DFT results

Tl₃BS₃ (P2₁/m) / r²SCAN / atomic volume: 26.0 A^3/atom; vs experiment: volume = 24.98 Å³/atom (diffraction)